Calculated properties

1. Pt2NbSSe5 (P3m1, no. 156), pressurized to 3 GPa: GFN1-xTB (tight binding) computed band gap Eg 0.00 eV
2. Zn3Co2MgSi2 (P3m1, no. 156): PET-OMat-S (machine-learned potential) elastic modulus C44 70.23 GPa, Poisson's ratio νH in the Hill approximation 0.236, longitudinal acoustic velocity (polycrystalline average) 5.945 km/s, polycrystalline transverse sound velocity 3.494 km/s, Debye characteristic temperature from elastic data 479.5 K
3. Cu4Ni (P42/m, no. 84), pressurized to 12 GPa: HSE06 density of states within about 0.4 eV of the Fermi energy 0.254 states/eV per atom
4. Ni4Hf8As3P (Cm, no. 8): r2SCAN density of states within about 0.4 eV of the Fermi energy 0.579 states/eV per atom
5. WTa5Si8 (Amm2, no. 38): PET-OMAD-S (machine-learned potential) (remark: without LO-TO splitting) highest-frequency Γ mode without LO–TO splitting 348 cm^-1
6. SiTe (C2, no. 5), uniaxial [100] strain of -0.5%: HSE06+D3 computed band gap Eg 0.89 eV [experimental value: unstrained SiTe (amorphous): optical gap 1.24 eV (mobility edge to mobility edge transition, pump-probe reflectivity)]
7. Ag12NbZrSb2 (I4/mmm, no. 139): PBEsol cell volume per atom 18.2 A^3/atom
8. Ni3Ta2 (P4/nmm, no. 129): rSCAN density of states within about 0.2 eV of the Fermi energy 0.444 states/eV per atom
9. Sn2Hg3CdSi2P8 (C2, no. 5): PET-OMAD-S (machine-learned potential) cell volume per atom 22.9 A^3/atom
10. BS (P63/mmc, no. 194): LDA ΔHf 0.71 eV atom⁻¹
11. PbGeSeO6 (P312), +1.5% uniaxial strain along [0001], other dimensions held: LDA elastic strain energy 1.039 meV per atom, uniaxial normal stress (compression negative) 2.235 GPa
12. FeNi (P42/mmc, no. 131), initial structure: P42/mmc: r2SCAN net spin moment 1.77 μB per atom [experimental value: FeNi (alloy, Fm-3m): saturation moment per atom 1.64 μB (magnetic induction)]
13. GaAlIn2Se6 (R3m, no. 160), uniaxial [11-20] strain of +0.75%: rev-vdW-DF2 cell volume per atom 26.0 A^3/atom
14. Al2Ni2La (P4/nmm, no. 129): SevenNet-0 (machine-learned potential) cell volume per atom 17.8 A^3/atom
15. MnSnS3 (P21/m, no. 11): r2SCAN net spin moment 0.61 μB per atom
16. Ba6SiGeO2 (P4/mmm, no. 123): PBEsol (remark: without LO-TO splitting) highest-frequency Γ mode without LO–TO splitting 315 cm^-1
17. Rh5Al3 (Cmmm), -0.5% biaxial strain in the (001) plane: r2SCAN cell volume per atom 13.5 A^3/atom
18. NaBiS2 (I41/amd): BLYP (remark: doubtful: it includes the strain energy of another functional's geometry) ΔE (vs. R-3m phase) 30.31 meV per atom
19. CrMo2Si2C5 (P3m1): MVS density of states within about 0.2 eV of the Fermi energy 0.338 states/eV per atom
20. GaIn4B2P7 (Imm2, no. 44), (010) biaxial strain, ε∥ = +3%, ε⊥ = 0: r2SCAN average nearest-neighbor distance 2.294 Å, shortest B–neighbor distance in the first coordination shell 1.991 Å, largest B–ligand distance in the first coordination shell 2.282 Å
21. Al4AgPt2Ru (Pmmm, no. 47): PBEsol computed band gap Eg 0.00 eV
22. NiAg2 (P-3m1, no. 164): r2SCAN+rVV10 cell volume per atom 14.7 A^3/atom
23. Pt4S (P-421c, no. 114), pressurized to 10 GPa: SCAN computed band gap Eg 0.00 eV
24. Ca3CrN3 (Cmcm): HSE06 maximum atom-resolved spin moment 0.933 Bohr magnetons